At the DFT (PBEsol) level, orthorhombic CdAg₂SiS₄ (Pmn2₁) ((010) biaxial strain, ε = +1.2%) (remark: doubtful) shows a mean electronic dielectric constant ε∞ of 6.846 and an isotropically averaged refractive index n(λ → ∞) of 2.616.
At the r²SCAN+rVV10 level, trigonal Ga₂Au₂YMg (P3̄m1) shows a volume per atom of 19.0 Å³/atom.
According to DFT (PBEsol), tetragonal Cs₂GeCl₄Br₂ (I4/mmm) has an electron effective mass of 0.52 m_e.
According to hybrid DFT (HSE06), trigonal AlCo₂Si₂ (P3̄m1) has a wavenumber of the lowest-lying optical phonon at the Brillouin zone centre (negative if imaginary) of 233.4 cm-1.
According to DFT (PBEsol), SrCu2Te2 (I4/mmm) (-1.2% uniaxial strain along [100]) has a volume per atom of 23.3 Å³/atom.
According to r²SCAN+SOC, orthorhombic PtCu₂ (Cmcm) has an electronic density of states near the Fermi level (within about 0.2 eV) of 0.308 states/eV per atom.
According to DFT (r2SCAN), monoclinic Co₆Ru₂FeLa₃ (C2/m) has an electronic density of states near the Fermi level (within about 0.4 eV) of 0.796 states/eV per atom, a DOS spin polarization near EF of -37.89 %, a largest normal-mode wavenumber at the simulation cell's Brillouin-zone center of 269.3 cm-1, a largest local magnetic moment (spin contribution) of 2.844 μB and a formation energy referenced to the R3̄m phases of LaRuCo₂ and LaFeCo₂ of -0.348 meV per atom.
At the PET-OMat-S (machine-learned potential) level, WP2 (C2/m) (+1.5% biaxial strain in the (100) plane) shows a volume per atom of 15.2 Å³/atom. Measurements on unstrained WP2 (C2/m) find a volume of 14.60 Å³/atom (diffraction).